Computed values

1. barium titanium tin oxide Ba$_{2}$TiSnO$_{6}$ (Fm$\bar{3}$m), (110) in-plane biaxial strain of +0.75%: PET-OMAD-S (machine-learned potential) average volume per atom 13.4 Å3/atom
2. TaP (P-6m2): DFT (r2SCAN) average volume per atom 15.8 Å3/atom
3. hafnium vanadium silicide HfV$_{3}$Si$_{8}$ (Amm2), -1.5% [001] uniaxial strain: DFT (PBEsol) average volume per atom 13.4 Å3/atom
4. PtPd2NiGe4 (Pm), -1.5% biaxial strain in the (001) plane: DFT (PBE) average volume per atom 15.8 Å3/atom
5. GeSi$_{2}$O$_{6}$ (C222), (010) in-plane biaxial strain of +1%: SevenNet-l3i5 (machine-learned potential) average volume per atom 15.0 Å3/atom
6. YB3O6 (Ibam), +1.2% biaxial strain in the (100) plane: DFT (PBEsol) average volume per atom 9.9 Å3/atom
7. D023 ZrAl3 (I4/mmm), at 5 GPa: DFT (r2SCAN) average volume per atom 16.5 Å3/atom; vs lab value: ZrAl3 (I4/mmm) at ambient pressure: volume 17.34 Å³/atom (diffraction)
8. LuGaO3 (P63/mmc), +1% biaxial strain in the (0001) plane: PET-OMAD-S (machine-learned potential) average volume per atom 12.0 Å3/atom
9. AlGaNP (P3m1): DFT-LDA average volume per atom 15.2 Å3/atom
10. lanthanum lutetium aluminum oxide La$_{2}$LuAlO$_{6}$ (P4/mmm): DFT (PBEsol) average volume per atom 12.8 Å3/atom
11. ordered Mg$_{0.4}$Zn$_{0.6}$O (I$\bar{4}$m2), P = 6 GPa: DFT-LDA average volume per atom 11.2 Å3/atom
12. ordered Zr$_{0.25}$Ti$_{0.75}$O$_{2}$ (P$\bar{4}$m2), (110) in-plane biaxial strain of -3.6%: DFT (PBE) average volume per atom 12.0 Å3/atom